{"formula": "cubic Ni2Sc", "sg": "Fd-3m", "xc": "r²SCAN", "spin moment of Sc [μB]": 0.00, "spin moment of Ni [μB]": 0.00}
{"formula": "Sc2Al", "sg": "P63/mmc", "xc": "RPBE", "spin moment of Sc [μB]": 0.00}
{"formula": "tetragonal CoSc2", "sg": "I4/mcm", "xc": "PBE+D3", "spin moment of Sc [μB]": 0.00, "spin moment of Co [μB]": 0.00}
{"formula": "hexagonal InSc3", "sg": "P63/mmc", "xc": "rVV10", "spin moment of Sc [μB]": 0.31, "lab value": "ordered moment = 0.066 μB (for Sc, magnetisation)"}
{"formula": "C14 ScFe2", "sg": "P63/mmc", "xc": "RPBE", "spin moment of Sc [μB]": 0.48, "spin moment of Fe [μB]": 1.96}